Calculated properties

According to r²SCAN, tetragonal ZnF2 has a cohesive energy of 3.64 eV per atom. In the lab, ZnF2 (P42/mnm) shows a cohesive energy of 3.63 eV per atom (heats of formation).

According to r²SCAN, uvarovite (Ca3Cr2Si3O12) has a calculated band gap of 3.39 eV.

At the r²SCAN level, Sn2P2S6 (Pc) shows a cohesive energy of 3.50 eV per atom.

According to PET-OMat (a learned potential that was trained on PBE), at its own relaxed structure and not DFT's, AlB2-type TaB2 has a volume of 9.2 Å³/atom. Measurements on it find a volume of 8.81 Å³/atom (diffraction).

At the BLYP level, C15 ZrCr2 shows a volume of 15.6 Å³/atom. When it is measured, the volume is 15.65 Å³/atom (diffraction).

According to GGA-PBEsol, CeCo3B2 (P6/mmm) has a longitudinal speed of sound of 6.71 km/s, a transverse speed of sound of 3.74 km/s and a Debye temperature of 562 K. As measured, CeCo3B2 (P6/mmm) has a Debye temperature of 278 K (calorimetric, specific heat).

According to PBE+D3, YGa2 (P6/mmm) has a volume of 20.3 Å³/atom. In the lab, YGa2 (P6/mmm) shows a volume of 21.05 Å³/atom (diffraction).

At the HSEsol level, CeCoIn5 (P4/mmm) (remark: in its own antiferromagnetic order) shows a net moment of 0.00 μB/atom.

At the PBE+U level, Fe2SiO4 (Pnma) shows a spin moment of Fe of 3.46 μB. Experimentally, it has an ordered moment of 3.9 μB (olivine, for Fe, Fe II site, neutron diffraction).

At the PBE0 level, A15 Nb3Pb (Pm-3n) shows a volume of 18.9 Å³/atom. Experimentally, Nb3Pb (Pm-3n) has a volume of 18.30 Å³/atom (diffraction).

According to rev-vdW-DF2, TlCl (Pm-3m) has an elastic constant C33 of 45.8 GPa, an elastic constant C44 of 10.2 GPa and an elastic constant C66 of 10.2 GPa. In experiments on it, the C44 is 7.84 GPa (cubic, single crystal, 298 K).

At the LAK level, rock-salt HfN (Fm-3m) shows a bulk modulus of 279 GPa. As measured, HfN (Fm-3m) has a bulk modulus of 306 GPa (rock salt).

At the HSE level, wolframite-type MgWO4 (P2/c) shows a volume of 10.9 Å³/atom. In the lab, MgWO4 (P2/c) shows a volume of 11.00 Å³/atom (diffraction).

According to HSEsol, Cs2MgSn3Se8 (P212121) has a lattice constant a of 7.917 Å, a lattice constant b of 12.931 Å and a lattice constant c of 18.383 Å. In the lab, it shows a = 7.905, b = 12.766, c = 18.474 Å (293 K, diffraction, on the paper's own axes).

At the vdW-DF3-opt2 level, cubic KTaO3 shows a bulk modulus of 201 GPa. In experiments on KTaO3 (Pm-3m), the bulk modulus is 235 GPa (cubic perovskite, adiabatic).

According to LDA, Eu2ZnGe2OS6 (P-421m) has a volume of 20.8 Å³/atom.

At the PBEsol-1/2 level, rock-salt CaSe (Fm-3m) (on the r2SCAN+rVV10 structure) shows a calculated least direct gap of 4.48 eV. When CaSe (Fm-3m) is measured, the smallest direct gap is 4.9 eV (at an unstated temperature).

At the r2SCAN+rVV10 level, La5Si3 (I4/mcm) shows a spin moment of La of 0.34 μB.

According to rev-vdW-DF2, Cs2SnI6 double perovskite (remark: without LO-TO splitting) has a top optical phonon of 152 cm-1.

At the BLYP level, lacunar spinel AlV4S8 (F-43m) shows a lattice constant a of 9.934 Å. In the lab, it shows a = 9.688 Å (single crystal, single-crystal X-ray diffraction).

At the r²SCAN level, CsCl-type PdIn shows a longitudinal speed of sound of 4.14 km/s, a transverse speed of sound of 1.82 km/s and a Debye temperature of 232 K.

According to r2SCAN+D4, Gd5Si3 (P63/mcm) has a volume of 25.3 Å³/atom. In the lab, it shows a volume of 25.19 Å³/atom (diffraction).

According to HSEsol, ZrPt (Cmcm) has a volume of 18.6 Å³/atom. Experiment gives ZrPt (Pm-3m) a volume of 18.13 Å³/atom (diffraction).

At the MS2 level, β-Ti3Au (Pm-3n) shows a lattice constant a of 5.068 Å. As measured, Ti3Au (Pm-3n) has a = 5.089 Å (A15).